Calculated properties

We ran r²SCAN on SiGeP₂O [P2₁, monoclinic] and found that its formation enthalpy is -0.6 eV per atom.

We ran LDA on cristobalite-type BAsO₄ and found that its atomic volume is 11 Å^3/atom. In the lab, it shows a volume of 11.26 Å³/atom (diffraction).

We ran r2SCAN+D3(BJ) on wurtzite AlN [P6₃mc, hexagonal] (-2.25% uniaxial strain along [11-20], other dimensions held) and found that its computed energy gap is 5.0 eV. Experiment gives unstrained AlN (wurtzite, P63mc) a band gap of 6.2 eV (298 K).

When K₅LiSe₃ [P6̄2m, hexagonal] is calculated with PBE (remark: without LO-TO splitting), the highest optical phonon frequency at Γ is 378 cm-1.

When CoAgCu [P3m1, trigonal] (+4.5% shear strain between [11-20] and [0001]) is calculated with PET-OMat-S (machine-learned potential), the strain energy is 3.175 meV atom⁻¹ and the shearing stress (τ) is 1.654 GPa.

We ran AM05 on Hf3CN2 [C2/m] (remark: doubtful: it includes the strain energy of another functional's geometry) and found that its E_rel (reference: C2/m ordering, 50% unlike pairs) is 9.721 meV atom⁻¹.

When Bi₂FeAlO₆ [R3, rhombohedral] is calculated with RPBE (remark: doubtful: it includes the strain energy of another functional's geometry), the formation enthalpy is -1.4 eV per atom.

We ran optB88-vdW on PtSTe [P3m1, trigonal] (at 1.5 GPa) and found that its near-Fermi-level density of states (DOS, window half-width ≈ 0.2 eV) is 0.261 states/eV per atom and its average electron speed at the Fermi level is 4.671 10⁵ m/s.

When CaGeSi [R3m] is calculated with PBE, the near-Fermi-level density of states (DOS, window half-width ≈ 0.2 eV) is 0.192 states/eV per atom and the average electron speed at the Fermi level is 4.282 10⁵ m/s.

We ran WC on Pd₃Cd₃Bi₂ [Pm, monoclinic] and found that its total DOS at the Fermi energy is 0.444 states/eV per atom.

When a sheet of WS2 is calculated with PW91, the CBM depth below vacuum is 4.0 eV.

When rutile VO₂ is calculated with WC, the net magnetic moment μ is 0.3 μB/atom.

When AlSbO4 [P3121] (at 6 GPa) is calculated with mBJ, the computed energy gap is 4.5 eV.

When ordered GaP₀.₂₅As₀.₇₅ [Pm, monoclinic] (at 2 GPa) is calculated with HSE06@PBE, the computed min. direct gap is 1.587 eV. In the lab, GaP0.25As0.75 (alloy, F-43m) shows a band gap of 1.72 eV (film, photoluminescence).

When Pt2CuAl5 [Pm] is calculated with r²SCAN, the near-Fermi-level density of states (DOS, window half-width ≈ 0.2 eV) is 0.286 states/eV per atom.

We ran SevenNet-l3i5+D3(BJ) (machine-learned potential) on ordered CuSn₀.₅Ge₀.₅O₃ [R3, rhombohedral] and found that its Hill shear modulus is 47.34 GPa, its modulus of elasticity (Hill average) is 131.2 GPa, its elastic constant C11 is 288.6 GPa, its elastic constant C12 is 175.8 GPa, its elastic constant C13 is 138.2 GPa and its elastic constant C33 is 249.3 GPa.